| Formula | Symmetry | Case | experiment | Functional | Remark | EA [eV] |
|---|---|---|---|---|---|---|
| Cd4ZnSTe4 | Imm2 | (100) surface, 8.9 Å film | - | PBEsol+D3(BJ) | doubtful: the cells may differ in a second way, such as a distortion that only some of them made, so their differences needn't come from the stated change | 3.97 |
| In3Al2Sb5 | I-4m2 | (100) surface, 9.0 Å film | - | rMS-RPBEl | - | 3.75 |
| Bi2SSe2 | - | neutral Se vacancy (6-fold site) in a sheet, 35-atom cell | - | HISS | doubtful | 5.17 |
| RbCaSb (rubidium calcium antimonide) | - | film with its surfaces parallel to the (100) planes, ≈11 Å thick, Ca → Ba substitution at the outermost Ca sites | - | vdW-DF3-opt2 | - | 2.25 |
| AsGeSe | C2/m | atomically thin sheet, 2L | - | r²SCAN+D3(BJ)-ATM | - | 4.14 |
| AgSnCrSe3 (silver tin chromium selenide) | Cmcm | (010) facet, 7.2 Å slab | - | r²SCAN | - | 4.72 |
| zirconium diselenide (ZrSe2) | Pca21 | (100) facet, 6.7 Å slab | ZrSe2 (P-3m1): electron affinity = 5.02 eV ((001) face, photoemission threshold minus known band gap) | HSE06@PBE | - | 2.94 |
| Al5As3Sb2 | R3m | (11-20) surface, 4.1 Å film | - | r²SCAN | - | 3.62 |